First-principles data

## trigonal NbTa5 (P-3m1), -0.75% uniaxial strain along [0001]
DFT (r2SCAN) results
average volume per atom: 18.0 A^3/atom

## hexagonal PtCo4Fe (P6/mmm), +1.5% shear strain between [0001] and [11-20]
r²SCAN+rVV10 results
magnetic moment per atom: 1.79 μ_B/atom

## monoclinic V2Zr2S7Se (Cm)
DFT (r2SCAN) results
E_f: -1.33 eV per atom

## tetragonal Nb6Ta (I4/mmm)
DFT (r2SCAN) results
average DOS within approximately ±0.2 eV of the Fermi level: 1.473 states/eV per atom

## tetragonal Ga4AuPt3Sr2 (P-4m2)
DFT (r2SCAN) results
length of lattice vector a: 4.479 Å
unit cell dimension c: 10.08 Å
density: 10.15 g/cm³
average nearest-neighbor distance: 2.706 Å
shortest Pt–X distance (X in the first shell): 2.511 Å
longest Pt bond length in the first coordination shell: 2.576 Å

## antiferrodistortive TiSrO3, at 3 GPa
DFT-PBEsol results
average volume per atom: 11.6 A^3/atom
lab value: TiSrO3 (I4/mcm) at ambient pressure: volume = 11.84 Å³/atom (diffraction)

## hexagonal Co5W (P-62m)
DFT (r2SCAN) results
average DOS within approximately ±0.2 eV of the Fermi level: 0.943 states/eV per atom
spin polarization ratio near the Fermi energy: -36.13 %
largest single-site spin moment (m_max): 1.367 Bohr magnetons

## tetragonal AlNiCoTi (P4222)
hybrid DFT (HSE06) results
average DOS within approximately ±0.4 eV of the Fermi level: 0.531 states/eV per atom

## cubic MnSTe (F-43m)
DFT (r2SCAN) results
v_L (polycrystal): 4.317 km/s
v_t (polycrystal): 2.405 km/s
elastic-constant Debye temperature T_D: 297.2 K

## tetragonal NiPd3Mn4 (I4/mmm), on the lattice of Mn4Co3Ni
HSE12s results
average DOS within approximately ±0.2 eV of the Fermi level: 0.251 states/eV per atom
spin polarization ratio near the Fermi energy: -17.32 %
largest single-site spin moment (m_max): 4.169 Bohr magnetons

## rhombohedral Al7As4Sb3 (R3), +0.8% uniaxial strain along [0001]
hybrid DFT (HSE06) results
length of lattice vector a: 10.99 Å
unit cell dimension c: 10.28 Å
density: 3.953 g/cm³
average nearest-neighbor distance: 2.511 Å
shortest Sb–X distance (X in the first shell): 2.639 Å
longest Sb bond length in the first coordination shell: 2.660 Å

## VPt2S6 (P-3m1)
HSEsol results
magnetic moment per atom: 0.12 μ_B/atom

## orthorhombic AuFe8 (Immm), no spin
hybrid DFT (HSE06) results
remark: doubtful: the cells may differ in a second way, such as a distortion that only some of them made, so their differences needn't come from the stated change
average DOS within approximately ±0.4 eV of the Fermi level: 0.900 states/eV per atom

## AgCuZn4 (C2/m), -1.5% biaxial strain in the (100) plane
DFT-PBEsol results
average volume per atom: 13.6 A^3/atom

## orthorhombic Al4Ir3Co2 (Pmmm), spins 120° spiral
DFT (LDA) results
computed band-gap energy: 0.00 eV

## monoclinic NiLaRbO3 (C2/m)
PBE+U results
length of lattice vector a: 13.48 Å
b-axis length: 3.947 Å
unit cell dimension c: 7.827 Å
∠(a, c) of the conventional cell: 105.1 °

## Co4AgRu5 (P4/mmm), -1% uniaxial strain along [100]
hybrid DFT (HSE06) results
average DOS within approximately ±0.2 eV of the Fermi level: 0.425 states/eV per atom
spin polarization ratio near the Fermi energy: -7.22 %
largest single-site spin moment (m_max): 2.181 Bohr magnetons

## trigonal Pt2VSSe5 (P3m1), spins alternating (10-10) planes
rVV10 results
average DOS within approximately ±0.4 eV of the Fermi level: 0.465 states/eV per atom
largest single-site spin moment (m_max): 1.309 Bohr magnetons
ΔE with respect to the FM-initialized state: 61.13 meV per V atom

## orthorhombic TaNaLi2Se2S2 (Fmm2)
PET-MAD-S 1.6 (machine-learned potential) results
frequency of the lowest Γ-point optical mode (negative values denote imaginary frequencies): 65.50 cm-1

## tetragonal Cu2LuMg (P4/mmm)
hybrid DFT (HSE06) results
frequency of the lowest Γ-point optical mode (negative values denote imaginary frequencies): 105.4 cm-1

## monoclinic Pt4WMo (C2/m)
EAM (force field) results
average volume per atom: 15.7 A^3/atom

## tetragonal In2Sc2Al3N7 (I4/mmm), +1.5% biaxial strain in the (001) plane, other dimensions held
DFT-PBEsol results
computed band-gap energy: 0.56 eV

## monoclinic ZnAg2SiO4 (C2/m)
MACE-MPA-0 (machine-learned potential) results
remark: without LO-TO splitting
highest-frequency Γ mode without LO–TO splitting: 672 cm-1

## tetragonal Pt2Ti5Ta (P-4m2)
DFT-PBEsol results
average DOS within approximately ±0.2 eV of the Fermi level: 0.972 states/eV per atom
G_H: 81.99 GPa
Hill Young's modulus E_H: 214.3 GPa
second-order elastic constant C11: 324.2 GPa
second-order elastic constant C12: 113.4 GPa
second-order elastic constant C13: 113.8 GPa